With r²SCAN, we obtain for Ta₃In₅Pb₂Bi₅ (P4/nmm) a calculated band gap of 0.00 eV.
With r²SCAN, we obtain for CaC₆ (R-3m) a spread of the superconducting gap over the Fermi surface in r2SCAN, with any correction for spin-orbit coupling of 62 %, a London penetration depth without defects in r2SCAN, with any correction for spin-orbit coupling of 44 nm, a coherence length without defects in r2SCAN, with any correction for spin-orbit coupling of 47 nm, a product of λ and the phonons' mean square energy in r2SCAN, with any correction for spin-orbit coupling of 4554 meV² and a logarithmic mean energy of the phonons that couple in r2SCAN, with any correction for spin-orbit coupling of 31.8 meV.
With r²SCAN, we obtain for CaAlN (P4/nmm) a ratio of the second-greatest to the greatest of the three principal plasma energies of 1, a share of sunlight that a flat surface absorbs of 48 %, a transmittance of daylight through a film 10 nm thick of 62 %, a plasmonic quality −ε1/ε2 at 800 nm of 1.11, a reflectance at 800 nm of 66 % and a contrast of the reflectance between polarisations at 800 nm of 56 points.
Calculations on the (110) surface of Ni3Ge (I4/mmm) (no spin) with r²SCAN yield a surface energy of 1.98 J/m2.
With r²SCAN, we obtain for Ba₆CeO₈ (Fm-3m) (temperature: 300) a lattice thermal conductivity in its best direction at 300 K by the Boltzmann equation in r2SCAN of 1.72 W/(m K), a mean lattice thermal conductivity with one isotope of each element at 300 K by the Boltzmann equation in r2SCAN of 1.73 W/(m K), a share of the heat-carrying phonons' scattering that is by four-phonon collisions at 300 K by the Boltzmann equation in r2SCAN of 15.9 %, a free path beyond which half of the heat is carried at 300 K by the Boltzmann equation in r2SCAN of 7.5 nm, a lattice thermal conductivity along a at 300 K by the Boltzmann equation in r2SCAN of 1.72 W/(m K) and a lattice thermal conductivity along b at 300 K by the Boltzmann equation in r2SCAN of 1.72 W/(m K).
Calculations on Al₄SiS₈ (I-4m2) with r²SCAN yield a calculated band gap of 2.77 eV.
With r²SCAN, we obtain for CaMg₃Co₂H₁₂ (P-4m2) a largest atomic moment of 0.39 μB, a magnetisation of 0.00 T, a size of the spin polarisation at Fermi level of 0.00 % and a lead of parallel spins over the best other order of -9 meV per magnetic atom.
Calculations on HfZrS6 (Pm) with HSE06+D3 yield a net moment of 0.00 μB/atom.
Calculations on Na₄Li₂CaPdSc₂O₈ (P-1) with r²SCAN+rVV10 yield an energy of formation of -2.42 eV/atom.
Calculations on CsVW₂S₆ (P-62m) with r²SCAN+rVV10 yield a net moment of 0.00 μB/atom.
Calculations on ZnInGaAsPS (Cm) with r²SCAN yield a volume of 22.7 Å³/atom.
Calculations on In2Ga4O9 (P63/mcm) with r²SCAN yield a shear modulus of 87 GPa and a Young's modulus of 228 GPa.
Calculations on Tc₅BeSi₂ (I4/mcm) with r²SCAN yield a density of 9.00 g/cm³, an energy above competing phases of 41 meV/atom, a cohesive energy of 5.93 eV/atom and a states at Fermi level of 0.80 per eV per atom.
Calculations on CuCl3 (P-1) with r²SCAN+U+rVV10 yield a volume of 22.6 Å³/atom.
Calculations on YNiSb (P63mc) (temperature: 300) with r²SCAN yield a lattice thermal conductivity in its best direction at 300 K by the Boltzmann equation in r2SCAN of 3.68 W/(m K), a mean lattice thermal conductivity with one isotope of each element at 300 K by the Boltzmann equation in r2SCAN of 3.63 W/(m K), a share of the heat-carrying phonons' scattering that is by four-phonon collisions at 300 K by the Boltzmann equation in r2SCAN of 9.5 %, a free path beyond which half of the heat is carried at 300 K by the Boltzmann equation in r2SCAN of 16.7 nm, a lattice thermal conductivity along a at 300 K by the Boltzmann equation in r2SCAN of 3.68 W/(m K) and a lattice thermal conductivity along b at 300 K by the Boltzmann equation in r2SCAN of 3.68 W/(m K). Measurements on YNiSb (F-43m) find a thermal conductivity of 2.3 W/(m K) (300 K, lattice part).
Calculations on Li₂CaN (P3m1) (spin-orbit: if heavy) with r²SCAN yield a resistivity at 300 K of a square wire 8 nm wide in r2SCAN, with any correction for spin-orbit coupling of 33.5 μΩ cm and a product of density and phonon-limited resistivity at 300 K of 44.5 μΩ cm g/cm³.
Calculations on WS₂ (P6₃/mmc) with HSE06+D3 yield a highest vibration at Γ, without the longitudinal shift, in HSE06 of 471 cm⁻¹, a scattering efficiency of the strongest Raman line above 50 cm⁻¹ in HSE06 of 2475.7 10⁻⁹ per cm and steradian, a share of the strongest Raman line in the spectrum's area, in HSE06 of 53 % and a scattering efficiency of all the Raman lines above 50 cm⁻¹, longitudinal ones aside, in HSE06 of 4671.5 10⁻⁹ per cm and steradian. In experiments on it, the highest zone-centre phonon is 438 cm⁻¹ (at 300 K, by infrared reflectance, on a pressed pellet).
With G0W0@r²SCAN (with r²SCAN's spin-orbit coupling added), we obtain for KI (Pm-3m) a calculated least direct gap by G0W0 with spin-orbit coupling of 5.85 eV and a calculated excess of the least direct gap over the band gap by G0W0 with spin-orbit coupling of 0.16 eV.
Calculations on CrB₄O₆N (P6₃/m) with r²SCAN+U yield a free path beyond which half of the heat is carried at 300 K by the Boltzmann equation in r2SCAN+U of 52.8 nm and a share of the heat-carrying phonons' scattering that is by four-phonon collisions at 300 K by the Boltzmann equation in r2SCAN+U of 14.8 %.
With HSE06+D3, we obtain for GaSbI6 (R-3) a volume of 39.7 Å³/atom.
With r²SCAN, from the Fermi surface, we obtain for Lu₂CN (R-3m) a mean plasma frequency of 4.70 eV.
With r²SCAN, we obtain for Sb2TeSe2 (R3m) a shear modulus of 15 GPa and a Young's modulus of 37 GPa.
Calculations on BaCuScTeSe₂ (Cmcm) with an independent-particle absorption spectrum (r²SCAN+rVV10, shifted to HSE06's gap) yield a calculated height of the onset of absorption above the band gap of 0.97 eV, a birefringence at 589 nm of 0.607 and a refractive index at 589 nm of 3.34.
Calculations on Li₆Zn₂In₄Ga₈Se₁₂S₅ (P3m1) (gap: HSE06, wavelength: 589, thickness: 500) with HSE06 (with r²SCAN's spin-orbit coupling added) yield a calculated band gap with spin-orbit coupling of 1.43 eV and a calculated excess of the least direct gap over the band gap with spin-orbit coupling of 0.00 eV.
With r²SCAN, we obtain for Mg₂Mn(CN₂)₃ (C2/m) (remark: without scattering by spins) a lattice thermal conductivity along a at 300 K by the Boltzmann equation in r2SCAN of 8.89 W/(m K), a lattice thermal conductivity along b at 300 K by the Boltzmann equation in r2SCAN of 8.39 W/(m K), a lattice thermal conductivity along c at 300 K by the Boltzmann equation in r2SCAN of 16.37 W/(m K), a mean lattice thermal conductivity with one isotope of each element at 300 K by the Boltzmann equation in r2SCAN of 11.57 W/(m K) and a lattice thermal conductivity in its best direction at 300 K by the Boltzmann equation in r2SCAN of 17.23 W/(m K).
Calculations on Be₃SiO₅ (P2₁) with r²SCAN yield an energy above competing phases of 67 meV/atom.
With r²SCAN, we obtain for Ti₄B₂N₃ (P-3m1) (spin-orbit: if heavy) a resistivity at 300 K of a square wire 8 nm wide in r2SCAN, with any correction for spin-orbit coupling of 36.9 μΩ cm.
Calculations on NbMoO₄ (Pbcn) with r²SCAN+U yield a bulk modulus of 227 GPa.
With r²SCAN+rVV10, we obtain for CsCuAuNbTe4 (Pna21) an energy of formation of -0.57 eV/atom.
Calculations on LiInSe₂ (I4₁/amd) with r²SCAN+rVV10 yield a density of 5.37 g/cm³ and a cohesive energy of 3.37 eV/atom. As measured, LiInSe2 (orthorhombic, Pna21) has a density of 4.47 g/cm³.
With r²SCAN, we obtain for the (2 0 1) face of Hf₃Ge (P4₂/n) a work function of 3.65 eV.
Calculations on the (10-14) face of TlInS₂ (R-3m) with r²SCAN yield a surface energy of 0.27 J/m2.